Calculated properties

fcc rhodium; r2SCAN; electronic density of states near the Fermi level (within about 0.2 eV): 1.248 states/eV per atom; average Fermi velocity: 6.342 10⁵ m/s; G_Hill: 161.3 GPa; E_VRH: 406.4 GPa; C11: 444.2 GPa; C12: 200.1 GPa; vs measured: shear modulus 153 GPa, Young's modulus 378.93 GPa (A1), C11 413 GPa (single crystal), C12 193.5 GPa (single crystal, 300 K)
MgHg2Te3 (P3m1, trigonal); PBEsol; E_form: -0.4 eV atom⁻¹
Cu2MnPtS4 (I-42m, tetragonal); MACE-MPA-0 (machine-learned potential); E_form: -0.3 eV atom⁻¹
ordered In0.5Ga0.5Se0.5Te0.5 (Cm, monoclinic), (100) in-plane biaxial strain of -1%; MACE-MPA-0 (machine-learned potential); strain energy: 1.556 meV per atom; direction-averaged in-plane stress σip (positive for tension): -0.972 GPa
kyanite (Al2SiO5), +1% [001] uniaxial strain; PET-MAD-S 1.6 (machine-learned potential); mean atomic volume: 9 Å³/atom; vs measured: unstrained Al2SiO5 (P-1): volume 9.19 Å³/atom (diffraction)
TiHf2S4Se2, ultrathin sheet; HSE06; theoretical smallest valence-to-conduction band gap at the same k-point: 1.178 eV
tungsten dioxydibromide (WO2Br2) (Pmma, orthorhombic); PBE0@PBE; theoretical VBM–CBM gap: 2.5 eV
PtNi3Si4 (R3, rhombohedral), (0001) in-plane biaxial strain of -4.5%; PBEsol; electronic density of states near the Fermi level (within about 0.2 eV): 0.441 states/eV per atom; strain energy: 33.25 meV per atom; direction-averaged in-plane stress σip (positive for tension): -9.761 GPa